Calculated properties

Y2Si2O7 (space group P21/m), +2% biaxial strain in the (001) plane, other dimensions held | WC | calculated band gap 5.18 eV
Pt₆GaGe (space group No. 121), +1.6% (001) biaxial strain, out-of-plane dimension fixed | HISS+SOC | calculated band gap 0.00 eV
FeCo₂PtN (space group No. 123), biaxially strained by -2% in the (001) plane | GGA-PBEsol | calculated band gap 0.00 eV
La6Al2NO (space group Fm-3m) | HSE06 | calculated band gap 0.00 eV
SnTiMoSe₆ (space group No. 156) | HSE06 | calculated band gap 0.00 eV
A15 Nb₃Au | HSEsol | calculated band gap 0.00 eV [experiment: band gap = 0 eV (a metal, no gap)]
Nb₂C (space group No. 164), biaxially strained by +1% in the (11-20) plane | HSE06 | calculated band gap 0.00 eV [experiment: unstrained NbC0.5 (alloy, orthorhombic): band gap = 0 eV (a metal, no gap)]
InNbH₅ (space group No. 74) | HSE06 | calculated band gap 0.00 eV
CaWO₄ (space group No. 166), at the lattice parameters of CaUO₄ | PBEsol+U | calculated band gap 1.63 eV
W₃Pd₂ (space group No. 139), biaxially strained by +1% in the (110) plane | HSE06 | calculated band gap 0.00 eV
SrMg₃SnN₄ (space group No. 8) | HSE06 | calculated band gap 2.05 eV
Ba2Ni2Pd2Sb3 (space group I-4m2) | PBEsol+DMFT | calculated band gap 0.00 eV
SrAg₂S₂ (space group No. 141) | MN12-SX | calculated band gap 3.16 eV
Mg₃CdZn₃O₇ (space group No. 160) | r²SCAN | calculated band gap 1.01 eV
Al₃N₂As (space group No. 119), biaxially strained by +0.75% in the (001) plane | HSEsol | calculated band gap 0.35 eV
HfRu₅Si₄ (space group No. 123) | HSE06 | calculated band gap 0.00 eV
AlB2-type CrB₂ (space group No. 191), +1% uniaxial deformation along [0001] | LDA | calculated band gap 0.00 eV [experiment: unstrained CrB2 (P6/mmm): band gap = 0 eV (a metal, no gap)]
Co₂NiCu (space group No. 11) | PBEsol+DMFT | calculated band gap 0.00 eV
zinc blende SnTe | SCAN (remark: doubtful: the gap is so narrow that the bands may be crossed or inverted) | calculated band gap 0.01 eV [experiment: SnTe (rock salt): band gap = 0.18 eV (300 K, direct)]
BaPd₅ (space group No. 216) | HSE06 | calculated band gap 0.00 eV
MgTaPt₂ (space group No. 225) | HSEsol | calculated band gap 0.00 eV
Ca₄ZnO₅ (space group No. 79), biaxially strained by +1.5% in the (001) plane | N12-SX | calculated band gap 4.66 eV
GeHgS₂ (space group No. 156) | HSE12 | calculated band gap 0.00 eV
Pb₃Mg₂S₅ (space group No. 12) | HSE06 | calculated band gap 1.55 eV